## Hg$_2$Zn$_3$S$_5$ in R3m, +2% uniaxial strain along [11-20]
r2SCAN results
lowest optical phonon frequency at Γ (imaginary shown as negative): 21.76 cm^-1

## WMoSe4 in Cm, at 6 GPa
PET-OMAD-S+D3(BJ) (machine-learned potential) results
lowest optical phonon frequency at Γ (imaginary shown as negative): 107.9 cm^-1

## BaB$_2$GeO$_6$ in R$\bar{3}$, +1.5% uniaxial strain along [0001], other dimensions held
PBEsol results
lowest optical phonon frequency at Γ (imaginary shown as negative): 95.34 cm^-1
mean clamped-ion dielectric constant: 3.342
static refractive index n(0) averaged over directions: 1.828
optical birefringence (extraordinary minus ordinary): -0.106

## TlPN$_2$ in Fd$\bar{3}$m
GAM results
lowest optical phonon frequency at Γ (imaginary shown as negative): -97.28 cm^-1
optical birefringence (extraordinary minus ordinary): 0.000

## B19 TiPt in Pmma
PBEsol results
lowest optical phonon frequency at Γ (imaginary shown as negative): 70.86 cm^-1

## Rh4AgLi in Pmmm, +2.4% shear strain between [010] and [001]
MACE-MPA-0 (machine-learned potential) results
lowest optical phonon frequency at Γ (imaginary shown as negative): 63.68 cm^-1

## černýite (Cu$_2$CdSnS$_4$), +3.6% uniaxial strain along [100], other dimensions held
PET-MAD-S 1.6 (machine-learned potential) results
lowest optical phonon frequency at Γ (imaginary shown as negative): 62.71 cm^-1

## Mg2Sc2MoWO8 in C2/m, +1.5% uniaxial strain along [010]
PET-OMat-S (machine-learned potential) results
remark: not the ground state; doubtful: it relaxed to a cell whose proportions differ from the given one's by over 8%
lowest optical phonon frequency at Γ (imaginary shown as negative): 120.7 cm^-1

## NbVWSi$_6$ in Fmm2
PET-MAD-S 1.6 (machine-learned potential) results
lowest optical phonon frequency at Γ (imaginary shown as negative): 145.7 cm^-1

## Zr$_2$Sn$_3$S$_{10}$ in P$\bar{3}$m1
rVV10 results
lowest optical phonon frequency at Γ (imaginary shown as negative): 15.97 cm^-1

## SrSn$_2$Te$_3$ in P$\bar{3}$m1
PET-OMat-S (machine-learned potential) results
lowest optical phonon frequency at Γ (imaginary shown as negative): 33.46 cm^-1
directionally averaged lattice thermal conductivity κ$_L$ at room temperature: 0.850 W/(m K)
κ$_L$ perpendicular to c at room temperature: 0.894 W/(m K)
lattice thermal conductivity κ$_L$ along c at room temperature: 0.760 W/(m K)
κ$_l$,avg (300 K, no isotope scattering): 0.852 W/(m K)

## FeMn$_3$B$_2$ in Fmm2, +2% biaxial strain in the (001) plane
PET-OMat-S (machine-learned potential) results
lowest optical phonon frequency at Γ (imaginary shown as negative): 157.3 cm^-1

## BaAuSi in P6$_3$/mmc
PET-OMat-S (machine-learned potential) results
lowest optical phonon frequency at Γ (imaginary shown as negative): 44.82 cm^-1

## CdB$_2$PbO$_6$ in R$\bar{3}$, +2.4% biaxial strain in the (10-10) plane, other dimensions held
r2SCAN results
lowest optical phonon frequency at Γ (imaginary shown as negative): 108.1 cm^-1
mean clamped-ion dielectric constant: 4.238
static refractive index n(0) averaged over directions: 2.059

## In$_2$Te$_5$ in I4/m
PET-OMAD-S+D3(BJ) (machine-learned potential) results
lowest optical phonon frequency at Γ (imaginary shown as negative): 38.34 cm^-1
directionally averaged lattice thermal conductivity κ$_L$ at room temperature: 1.739 W/(m K)
κ$_L$ perpendicular to c at room temperature: 1.768 W/(m K)
lattice thermal conductivity κ$_L$ along c at room temperature: 1.683 W/(m K)
κ$_l$,avg (300 K, no isotope scattering): 1.755 W/(m K)
experimental value: In2Te5 (C2/c): thermal conductivity = 0.916 W/(m K) (in the basal plane, 300 K, less the electrons' part, PPMS two-probe thermal transport), thermal conductivity = 0.411 W/(m K) (along c, 300 K, less the electrons' part, PPMS two-probe thermal transport)

## CaLaZnSbO$_6$ in Cm
SevenNet-0+D3(BJ) (machine-learned potential) results
lowest optical phonon frequency at Γ (imaginary shown as negative): 76.88 cm^-1

## MgCd$_2$HgSe$_4$ in I$\bar{4}$2m, +2.4% biaxial strain in the (001) plane
r2SCAN results
lowest optical phonon frequency at Γ (imaginary shown as negative): 35.87 cm^-1

## Zr3S5Te in P3m1, at 3 GPa
r2SCAN+D3(BJ) results
lowest optical phonon frequency at Γ (imaginary shown as negative): 31.83 cm^-1

## NiSi in Pmmn, +3% shear strain between [010] and [100]
r2SCAN results
lowest optical phonon frequency at Γ (imaginary shown as negative): 180.2 cm^-1

## ScZrP$_2$ in R$\bar{3}$m
PET-OMAD-S (machine-learned potential) results
lowest optical phonon frequency at Γ (imaginary shown as negative): 181.0 cm^-1

## double perovskite LiLa$_2$NbO$_6$, +1.5% shear strain between [001] and [010]
PBEsol results
lowest optical phonon frequency at Γ (imaginary shown as negative): 68.66 cm^-1

## La2ZnSi in Fm-3m
MACE-MPA-0 (machine-learned potential) results
lowest optical phonon frequency at Γ (imaginary shown as negative): 76.21 cm^-1

## V$_6$PtSi in Pm$\bar{3}$
LDA results
lowest optical phonon frequency at Γ (imaginary shown as negative): 153.7 cm^-1

## Sn$_3$TeS$_3$Se$_2$ in Cm
r2SCAN+D3(BJ) results
lowest optical phonon frequency at Γ (imaginary shown as negative): 52.53 cm^-1

## MoPdNi$_2$Ge$_2$ in P4mm, -0.5% uniaxial strain along [001]
SevenNet-l3i5 (machine-learned potential) results
lowest optical phonon frequency at Γ (imaginary shown as negative): 80.40 cm^-1

## AuSnSb in P2$_1$3
PBEsol results
lowest optical phonon frequency at Γ (imaginary shown as negative): 45.27 cm^-1

## Al$_2$Te$_5$ in Cmc2$_1$, +2% biaxial strain in the (001) plane
r2SCAN+D3(BJ) results
lowest optical phonon frequency at Γ (imaginary shown as negative): 17.00 cm^-1

## Hf$_2$TiRu$_3$Fe$_3$Sn$_3$ in Imm2, on the lattice of Hf2TiRu3Fe3Ge3
SevenNet-0 (machine-learned potential) results
lowest optical phonon frequency at Γ (imaginary shown as negative): 50.52 cm^-1

## Zr$_2$Si$_3$ in Fdd2
PBEsol results
lowest optical phonon frequency at Γ (imaginary shown as negative): 107.0 cm^-1
dimensionless electron–phonon coupling λ$_{el}$-ph: 0.842
electronic mean free path at room temperature: 2.814 nm

## Ni$_4$InSb in C2/m
r2SCAN results
lowest optical phonon frequency at Γ (imaginary shown as negative): -65.23 cm^-1

## CsLiHgSe$_2$ in I$\bar{4}$m2
PBEsol results
lowest optical phonon frequency at Γ (imaginary shown as negative): 46.00 cm^-1

## KGeAs in P6$_3$mc
PET-OMAD-S (machine-learned potential) results
lowest optical phonon frequency at Γ (imaginary shown as negative): 45.99 cm^-1